Computed values

DFT-PBEsol run on TiIrRhGa (I4̄m2) finished: resistivity ρ at 300 K = 17 uOhm cm
PET-MAD-S 1.6 (machine-learned potential) run on InGaAl2Sb2As2 (Cm), +2.4% uniaxial strain along [010] (remark: without LO-TO splitting) finished: highest phonon wavenumber at q = 0 (without LO–TO splitting) = 336 cm⁻¹
PBEsol+U run on MgBeZn₄Te₆ (P3m1) finished: harmonic average of the effective mass of holes over crystal directions = 0.323 m₀
DFT-r2SCAN run on GeBi₂STe₃ (R3m) (remark: doubtful: it includes the strain energy of another functional's geometry) finished: formation energy = -0.2 eV per atom
DFT-PBEsol run on FeB-type zirconium monosilicide finished: volume per atom = 17 Å³/atom; vs experimental value: volume 17.41 Å³/atom (diffraction)
DFT-PBEsol run on ordered Cd₀.₅Hg₀.₅S₀.₅Te₀.₅ (R3m), under biaxial strain of -1.2% in the (101̄0) plane finished: volume per atom = 29 Å³/atom
DFT-HSE06 run on MgAg2SiS4 (I-42m) finished: calculated smallest valence-to-conduction band gap at the same k-point = 2.764 eV
DFT-r2SCAN run on AgRhCu₃ (P2/m) finished: polycrystalline longitudinal sound velocity = 4.805 km/s, polycrystalline shear wave velocity = 2.296 km/s, Debye temperature from elastic wave velocities = 324.9 K